Task: estimate the hybrid DFT (HSE06) result for intermetallic ScZrCoZn [P4mm] (remark: without LO-TO splitting).
Answer: highest Γ-point phonon frequency 235 1/cm

Q: What does DFT (PBEsol) give for NaLiSe [P42/mmc] (remark: doubtful: two programs disagree under PBEsol; without LO-TO splitting)?
A: The highest Γ-point phonon frequency is 336 1/cm.

Task: estimate the PET-MAD-S 1.6 (machine-learned potential) result for CaPtN [P42/mmc] (remark: without LO-TO splitting).
Answer: highest Γ-point phonon frequency 863 1/cm

Task: estimate the DFT (r2SCAN) result for Sc2InAl3N6 [P-3m1] (+1.6% biaxial strain in the (0001) plane) (remark: without LO-TO splitting).
Answer: highest Γ-point phonon frequency 736 1/cm

Task: estimate the hybrid DFT (HSE06) result for omega-Nb [P6/mmm] (remark: without LO-TO splitting).
Answer: highest Γ-point phonon frequency 203 1/cm

Q: What does SOGGA give for AlB2P3 [P3m1] (at 12 GPa) (remark: without LO-TO splitting)?
A: The highest Γ-point phonon frequency is 795 1/cm.

Q: What does PET-OMat-S+D3(BJ) (machine-learned potential) give for CH₄ [I4̄3m] (at 1.5 GPa) (remark: without LO-TO splitting)?
A: The highest Γ-point phonon frequency is 3108 1/cm.

Task: estimate the PET-OMAD-S (machine-learned potential) result for chalcopyrite ZnGeSb₂ [I4̄2d] (biaxial ε∥ = -1.5%, (001) plane) (remark: without LO-TO splitting).
Answer: highest Γ-point phonon frequency 224 1/cm

Task: estimate the DFT (r2SCAN) result for ZnSiAs₂ [R3m] (at 3 GPa) (remark: without LO-TO splitting).
Answer: highest Γ-point phonon frequency 456 1/cm

Q: What does MACE-MPA-0 (machine-learned potential) give for Ti₂CP [P6₃/mmc] (remark: without LO-TO splitting)?
A: The highest Γ-point phonon frequency is 516 1/cm.

Task: estimate the PBEsol+U result for the lithium osmium fluoride LiOsF₆ [P312] (remark: without LO-TO splitting).
Answer: highest Γ-point phonon frequency 663 1/cm

Task: estimate the MACE-MPA-0 (machine-learned potential) result for Cu2GeS2Se [Imm2] (-1% biaxial strain in the (001) plane) (remark: without LO-TO splitting).
Answer: highest Γ-point phonon frequency 333 1/cm

Task: estimate the DFT (r2SCAN) result for intermetallic MnRu₂Bi [Fm3̄m] (remark: without LO-TO splitting).
Answer: highest Γ-point phonon frequency 209 1/cm

Q: What does DFT (PBEsol) give for intermetallic FeNiAl₂ [P4/mmm] (remark: without LO-TO splitting)?
A: The highest Γ-point phonon frequency is 393 1/cm.

Q: What does DFT (r2SCAN) give for intermetallic RuGa₂ [Fddd] (at 1.5 GPa) (remark: without LO-TO splitting)?
A: The highest Γ-point phonon frequency is 297 1/cm.

Q: What does MACE-MPA-0 (machine-learned potential) give for InNb₄B₂P [P6̄m2] (remark: without LO-TO splitting)?
A: The highest Γ-point phonon frequency is 491 1/cm.

Task: estimate the DFT (PBEsol) result for intermetallic Nb₃Cr [Immm] (remark: without LO-TO splitting).
Answer: highest Γ-point phonon frequency 256 1/cm

Q: What does DFT (PBEsol) give for Zn₂Cd₃S₄Te [R3m] (remark: without LO-TO splitting)?
A: The highest Γ-point phonon frequency is 324 1/cm.

Q: What does PET-MAD-S 1.6 (machine-learned potential) give for BaN2 [C2/c] (remark: without LO-TO splitting)?
A: The highest Γ-point phonon frequency is 1595 1/cm.

Q: What does hybrid DFT (HSE06) give for HfTiC [Fmmm] (remark: without LO-TO splitting)?
A: The highest Γ-point phonon frequency is 561 1/cm.

Task: estimate the DFT (PBEsol) result for MgAg2Sn [P4/mmm] (remark: without LO-TO splitting).
Answer: highest Γ-point phonon frequency 229 1/cm

Task: estimate the DFT (PBEsol) result for TiMo3CN [Imm2] (remark: without LO-TO splitting).
Answer: highest Γ-point phonon frequency 693 1/cm

Q: What does PET-OMat-S (machine-learned potential) give for the hafnium platinum germanide HfPtGe₂ [P4/nmm] (lattice fixed to that of HfCoGe₂) (remark: without LO-TO splitting)?
A: The highest Γ-point phonon frequency is 232 1/cm.

Q: What does DFT-LDA give for D022 Al₃Nb (under uniaxial strain of -1.5% in the [100] direction) (remark: without LO-TO splitting)?
A: The highest Γ-point phonon frequency is 370 1/cm.

Task: estimate the DFT (PBEsol) result for GeSi2C2Sn [I-4m2] (remark: without LO-TO splitting).
Answer: highest Γ-point phonon frequency 607 1/cm

Q: What does DFT (r2SCAN) give for intermetallic FePtAgNi₅ [P4/mmm] (remark: without LO-TO splitting)?
A: The highest Γ-point phonon frequency is 280 1/cm.

Task: estimate the SevenNet-0 (machine-learned potential) result for the hafnium tantalum niobium carbide HfTaNbC₃ [Imm2] (remark: without LO-TO splitting).
Answer: highest Γ-point phonon frequency 568 1/cm

Task: estimate the PBEsol+D3(BJ) result for N [C2/c] (at 6 GPa) (remark: without LO-TO splitting).
Answer: highest Γ-point phonon frequency 2446 1/cm
Experiment gives N2 (Pa-3) at ambient pressure a highest zone-centre phonon of 2328 cm⁻¹ (Raman).

Task: estimate the DFT (PBEsol) result for Hf4ZnSnO2 [P-6m2] (remark: without LO-TO splitting).
Answer: highest Γ-point phonon frequency 415 1/cm

Task: estimate the SevenNet-l3i5 (machine-learned potential) result for the yttrium platinum boride Y₂Pt₆B [Fm3̄m] (remark: without LO-TO splitting).
Answer: highest Γ-point phonon frequency 466 1/cm

Task: estimate the SevenNet-0+D3(BJ) (machine-learned potential) result for the barium zinc fluoride Ba₂ZnF₆ [P3̄m1] (remark: without LO-TO splitting).
Answer: highest Γ-point phonon frequency 430 1/cm

Task: estimate the r2SCAN+rVV10 result for MoZrSe₃Te [P3m1] (remark: without LO-TO splitting).
Answer: highest Γ-point phonon frequency 286 1/cm